{"formula": "Hf5FeS6", "sg": "P-31m", "xc": "PET-OMat-S (machine-learned potential)", "remark": "not the ground state", "bulk modulus [GPa]": 134}
{"formula": "HfZn3Ga3", "sg": "R-3m", "case": "on the lattice of VZn3Ga3", "xc": "DFT-PBEsol", "ρph(300 K) in the ab plane [μΩ·cm]": 13.48, "phonon-limited resistivity along the c axis at 300 K [μΩ·cm]": 19.43, "electron-phonon interaction constant lambda": 0.326, "300 K electron mean free path [nm]": 12.42}
{"formula": "AgTeF6", "sg": "Fm-3m", "case": "+2.4% biaxial strain in the (111) plane, other dimensions held", "xc": "DFT-PBEsol", "lowest optical-branch frequency at the BZ center (negative for an imaginary mode) [cm⁻¹]": 59.55}
{"formula": "hexagonal Gd2O3", "sg": "P-3m1", "case": "-1.2% biaxial strain in the (10-10) plane", "xc": "HISS", "cell volume per atom [Å³/atom]": 14.0, "lab value": "unstrained Gd2O3 (Ia-3): volume 15.80 Å³/atom (293 K, diffraction)"}
{"formula": "NaAgIn2S4", "sg": "I-4", "xc": "MACE-MPA-0+D3(BJ) (machine-learned potential)", "cell volume per atom [Å³/atom]": 25.3}
{"formula": "MgNiP", "sg": "P63/mmc", "xc": "SevenNet-l3i5 (machine-learned potential)", "G_VRH [GPa]": 27.62, "E_VRH [GPa]": 75.50, "elastic constant C11 [GPa]": 201.9, "elastic constant C12 [GPa]": 143.6, "elastic constant C13 [GPa]": 51.86, "elastic constant C33 [GPa]": 86.79}
{"formula": "AgNiP", "sg": "P-6m2", "xc": "DFT (LDA)", "cell volume per atom [Å³/atom]": 13.9}
{"formula": "Cs2SiAsP", "sg": "Ima2", "xc": "r2SCANh", "mixing energy relative to Cs2SiP2 and Cs2SiAs2 in the Ibam structure [meV atom⁻¹]": 2.294}